Na9Si4 (space group Cmcm); r2SCAN meta-GGA; ρ 1.736 g/cm^3; average nearest-neighbor distance 2.841 Å; a 5.117 Å; b 8.862 Å; c 26.94 Å; average distance from the Si site to the atoms in its nearest-neighbour shell 2.956 Å
Li4LaNbN4 (space group P2/m); DFT (PBEsol); ρ 4.726 g/cm^3; average nearest-neighbor distance 2.036 Å; a 5.434 Å; b 3.303 Å; c 6.185 Å; conventional unit-cell parameter β 92.55 deg
InB3P2Sb2 (space group R3m); r2SCAN meta-GGA; ρ 5.159 g/cm^3; average nearest-neighbor distance 2.129 Å; a 3.695 Å; c 36.98 Å; mean bond length between the B site and its 4 nearest neighbours 2.204 Å
Ba2ZrNbO6 (space group P4/mmm); DFT (PBEsol); ρ 6.506 g/cm^3; average nearest-neighbor distance 2.221 Å; a 4.136 Å; c 8.278 Å; mean bond length between the Nb site and its 4 nearest neighbours 2.043 Å
CuSe (space group F-43m); r²SCAN+D3(BJ); ρ 5.984 g/cm^3; average nearest-neighbor distance 2.342 Å; a 5.408 Å; minimum nearest-neighbour distance for Cu 2.342 Å [measured: CuSe (klockmannite, P63/mmc): density = 6.128 g/cm³ (298 K, X-ray cell volume)]
Nb3Mn3Al2 (space group R3m); DFT (PBE); ρ 6.984 g/cm^3; average nearest-neighbor distance 2.615 Å; a 4.356 Å; c 21.59 Å; mean bond length between the Nb site and its 8 nearest neighbours 2.692 Å
NiFe (space group Pm-3m); DFT (PBEsol); ρ 8.625 g/cm^3; average nearest-neighbor distance 2.429 Å; a 2.804 Å; minimum nearest-neighbour distance for Ni 2.429 Å [measured: NiFe (tetrataenite, P4/mmm): density = 8.28 g/cm³]
HgZnSe2 (space group P3m1); DFT (PBEsol); ρ 6.880 g/cm^3; average nearest-neighbor distance 2.503 Å; a 4.145 Å; c 6.876 Å; mean bond length between the Se site and its 4 nearest neighbours 2.556 Å
SrCrO4 (space group I4_1/amd); DFT (PBEsol); ρ 3.685 g/cm^3; average nearest-neighbor distance 1.794 Å; a 7.525 Å; c 6.481 Å; mean bond length between the Sr site and its 8 nearest neighbours 2.563 Å [measured: SrCrO4 (P21/c): density = 3.9 g/cm³]
A15 Nb3Pt, (001) biaxial strain, ε = +2%; r2SCAN meta-GGA; ρ 11.08 g/cm^3; average nearest-neighbor distance 2.671 Å; minimum distance from Pt to its nearest neighbors 2.877 Å; distance from Pt to its farthest first-shell neighbor 2.944 Å; εzz (z normal to the (001) plane) -1.139 % [measured: unstrained Nb3Pt (Pm-3n): density = 11.5 g/cm³]
MgCdCu2O4 (space group P3m1); DFT (PBEsol); ρ 5.666 g/cm^3; average nearest-neighbor distance 1.996 Å; a 3.503 Å; c 9.039 Å; mean bond length between the Cu site and its 4 nearest neighbours 2.019 Å
HfTiO4 (space group P4/mmm); DFT (PBE); ρ 7.896 g/cm^3; average nearest-neighbor distance 2.134 Å; a 3.508 Å; c 4.962 Å; mean bond length between the Ti site and its 8 nearest neighbours 2.127 Å [measured: HfTiO4 (Pbcn): density = 7.21 g/cm³]
Cd2SSe (space group R-3m); DFT (PBEsol); ρ 6.613 g/cm^3; average nearest-neighbor distance 2.745 Å; a 3.905 Å; c 19.16 Å; mean bond length between the Cd site and its 6 nearest neighbours 2.763 Å
CdSMoO6 (space group P-421m); rev-vdW-DF2; ρ 4.675 g/cm^3; average nearest-neighbor distance 1.753 Å; a 5.262 Å; c 8.632 Å; mean bond length between the S site and its 4 nearest neighbours 1.855 Å
Cu2GaTlS4 (space group I-4); DFT (PBE); ρ 5.217 g/cm^3; average nearest-neighbor distance 2.356 Å; a 5.514 Å; c 11.08 Å; mean bond length between the Tl site and its 4 nearest neighbours 2.600 Å
V3S4Se2 (space group P-3m1); rVV10; ρ 4.313 g/cm^3; average nearest-neighbor distance 2.406 Å; a 3.305 Å; c 17.86 Å; mean bond length between the V site and its 6 nearest neighbours 2.424 Å
Ta6GeSi (space group Pm-3), -0.5% biaxial strain in the (110) plane; DFT (PBEsol); ρ 15.01 g/cm^3; average nearest-neighbor distance 2.596 Å; minimum distance from Ge to its nearest neighbors 2.841 Å; distance from Ge to its farthest first-shell neighbor 2.860 Å; εzz (z normal to the (110) plane) 0.482 %
B2NSb (space group P-6m2); rVV10; ρ 3.995 g/cm^3; average nearest-neighbor distance 1.952 Å; a 3.381 Å; c 6.609 Å; mean bond length between the Sb site and its 3 nearest neighbours 1.952 Å
B2 MgSc (space group Pm-3m), +0.8% uniaxial strain along [110]; r2SCAN meta-GGA; ρ 2.461 g/cm^3; average nearest-neighbor distance 3.114 Å; minimum distance from Sc to its nearest neighbors 3.114 Å; distance from Sc to its farthest first-shell neighbor 3.125 Å; mean lateral strain ε_lat -0.198 %
CaWO3 (space group Pm-3m); r2SCAN meta-GGA; ρ 7.328 g/cm^3; average nearest-neighbor distance 2.138 Å; a 3.950 Å; mean bond length between the Ca site and its 12 nearest neighbours 2.793 Å
Nb6WC2P5 (space group P3m1); DFT (PBEsol); ρ 7.745 g/cm^3; average nearest-neighbor distance 2.402 Å; a 3.175 Å; c 22.59 Å; mean bond length between the P site and its 6 nearest neighbours 2.502 Å
BeTe (space group Fm-3m); DFT (PBEsol); ρ 6.080 g/cm^3; average nearest-neighbor distance 2.652 Å; a 5.304 Å; minimum nearest-neighbour distance for Be 2.652 Å [measured: BeTe (zincblende, F-43m): density = 5.09 g/cm³ (calculated (X-ray) density)]
gamma-Au5Zn8; DFT (PBE); ρ 11.96 g/cm^3; average nearest-neighbor distance 2.671 Å; a 9.427 Å; average distance from the Au site to the atoms in its nearest-neighbour shell 2.858 Å [measured: a = 9.268 Å (gamma-brass type)]
fcc Hf; DFT (PBEsol); ρ 13.79 g/cm^3; average nearest-neighbor distance 3.121 Å; a 4.413 Å; mean bond length between the Hf site and its 12 nearest neighbours 3.121 Å [measured: Hf (hcp (A3 type), P63/mmc): density = 13.3 g/cm³ (293 K, X-ray density)]
NaCl-type CdTe; DFT (PBEsol); ρ 7.442 g/cm^3; a 5.984 Å; mean bond length between the Cd site and its 6 nearest neighbours 2.992 Å [measured: CdTe (F-43m): density = 5.9 g/cm³ (298 K)]
rhombohedral Sb2Se3; PBE+D3(BJ); ρ 6.079 g/cm^3; average nearest-neighbor distance 2.835 Å; a 4.023 Å; c 28.08 Å; average distance from the Se site to the atoms in its nearest-neighbour shell 2.888 Å [measured: Sb2Se3 (R-3m): a = 4.02 Å (film, 15 nm, RHEED); Sb2Se3 (orthorhombic, Pnma): density = 5.81 g/cm³ (298 K)]
ZnGeP2 (space group Pna2_1); DFT (PBE); ρ 4.034 g/cm^3; average nearest-neighbor distance 2.358 Å; a 6.666 Å; b 7.755 Å; c 6.369 Å; mean bond length between the P site and its 4 nearest neighbours 2.374 Å [measured: ZnGeP2 (chalcopyrite, I-42d): density = 4.17 g/cm³]
KY3S3TeSe (space group P-6); DFT (PBEsol); ρ 2.866 g/cm^3; average nearest-neighbor distance 2.651 Å; a 9.750 Å; c 4.282 Å; mean bond length between the K site and its 3 nearest neighbours 2.867 Å
PtHgSeTe (space group P4/mmm); r2SCAN meta-GGA; ρ 11.16 g/cm^3; average nearest-neighbor distance 2.805 Å; a 3.966 Å; c 5.697 Å; mean bond length between the Hg site and its 6 nearest neighbours 2.819 Å
CdSiMoO6 (space group P312); r2SCAN meta-GGA; ρ 5.438 g/cm^3; average nearest-neighbor distance 1.860 Å; a 4.936 Å; c 4.810 Å; mean bond length between the Si site and its 6 nearest neighbours 1.786 Å
AgAs2 (space group Pa-3); DFT (PBE); ρ 6.730 g/cm^3; average nearest-neighbor distance 2.517 Å; a 6.336 Å; minimum nearest-neighbour distance for Ag 2.656 Å
In2BSb3 (space group I-4m2); DFT-LDA; ρ 6.152 g/cm^3; average nearest-neighbor distance 2.557 Å; a 4.183 Å; c 18.69 Å; mean bond length between the B site and its 4 nearest neighbours 2.394 Å